DFT results

Q: What does DFT-LDA give for Sn3TeSe5 (P3m1)?
A: The electronic density of states near the Fermi level (within about 0.2 eV) is 0.210 states/eV per atom.

Q: What does DFT (PBE) give for β-FeB (Pnma) (-1% biaxial strain in the (001) plane)?
A: The lattice parameter a is 5.359 Å, the lattice constant b is 2.916 Å, the lattice constant c is 4.028 Å, the mass density is 7.035 g/cm^3, the average nearest-neighbor distance ⟨dNN⟩ is 1.953 Å and the smallest first-neighbour distance of boron is 1.784 Å.
When FeB (Pnma) is measured, a = 5.51, b = 2.95, c = 4.06 Å (powder, room-temperature XRD, on the paper's own axes). When unstrained FeB (Pnma) is measured, the density is 6.75 g/cm³.

Task: estimate the PBE+U result for Eu2AgAl6Si4 (R-3m).
Answer: lattice parameter a 4.206 Å and lattice constant c 54.38 Å

Q: What does PET-MAD-S 1.6 (machine-learned potential) give for rhombohedral In4GaP3As2 (R3m)?
A: The wavenumber of the lowest-lying optical phonon at the Brillouin zone centre (negative if imaginary) is 34.39 1/cm.

Q: What does SCAN give for NaCl-type vanadium monohydride?
A: The average volume per atom is 7.6 Å³/atom.

Q: What does DFT (PBE) give for orthorhombic In5P2As2Sb (Imm2) (+1.5% isotropic strain within the (001) plane)?
A: The ΔE vs. the undeformed cell is 2.767 meV atom⁻¹ and the average in-plane normal stress (+ tensile, − compressive) is 0.997 GPa.

Task: estimate the DFT (PBEsol) result for tetragonal KLaTi2O6 (I-42m) (+3% isotropic strain within the (001) plane).
Answer: theoretical E_gap 1.78 eV

Task: estimate the r2SCAN meta-GGA result for tetragonal aluminium tantalate (AlTaO4) (I41/amd).
Answer: average volume per atom 10.6 Å³/atom
Experiment gives AlTaO4 (C2/m) a volume of 11.73 Å³/atom (diffraction).